r2SCAN gives HfCoGe (Pnma) an energy width of the hyperbolic regime of 0.00 eV, a C*_ab of 5, a CIE 1976 lightness (L*) of 75, a colour coordinate a* of -1, a b* of 5 and a minimum plasma frequency over polarization directions of 1.68 eV.

r2SCAN predicts that HgAg2SiSe3S (110) (#8) has a surface energy γ of 0.27 J m-2.

r²SCAN+rVV10 gives Bi2Y2O (#12) a V/N of 25.5 Å³ per atom.

r²SCAN+rVV10, with independent particles predicts that GaPd2Te (#14) has a k_film(365 nm) of 2.46 and a film refractive index at 365 nm of 2.29.

r2SCAN predicts that HfZrTi2As2 (I4mm) has a V/N of 17.5 Å³ per atom.

r²SCAN+rVV10 predicts that ThCoSn (P-62m) has a ρ of 10.93 g cm⁻³, an energy relative to the most stable decomposition products of -14 meV atom⁻¹, a cohesion energy of 5.40 eV atom⁻¹ and a Fermi-level density of states of 0.26 per eV per atom.

r2SCAN gives strontium metaniobate (310) (#60) a surface energy γ of 1.00 J m-2.

HSE06 gives SiBrCl2 (#12) a V/N of 41.3 Å³ per atom.

r2SCAN gives NaNi4H7 (I4/mmm) a ρ of 5.12 g cm⁻³, an energy relative to the most stable decomposition products of 17 meV atom⁻¹, a cohesion energy of 3.09 eV atom⁻¹ and a Fermi-level density of states of 0.31 per eV per atom.

Boltzmann equation in the hybrid HSE06 predicts that chalcopyrite silver gallium diselenide (temperature: 300) has a direction-averaged lattice thermal conductivity κ_lat at room temperature from the HSE06 phonon BTE of 1.21 W m⁻¹ K⁻¹, a lattice thermal conductivity along the least conductive direction at room temperature (BTE, HSE06) of 1.17 W m⁻¹ K⁻¹, a κ_ph anisotropy ratio (max/min, 300 K, HSE06-BTE) of 1.06, an average phonon linewidth-to-frequency ratio at room temperature from the Boltzmann transport equation with HSE06 of 4.00 % and a coherence (tunnelling) conductivity normalised to total κ_L at room temperature (HSE06 + BTE) of 9.00 %. As measured, it has a thermal conductivity of 1 W/(m K) (295 K).

HSE06 gives InCo4CuS8 (#216) a calculated min. direct gap of 2.15 eV.

the Boltzmann equation for a metal (r²SCAN, scaled by Ziman's formula, with PBEsol's spin-orbit correction) predicts that Cu3BiS4 (#31) has a r2SCAN Ziman electron-phonon resistivity at 77 K, SOC-corrected where applicable of 43.88 μΩ·cm.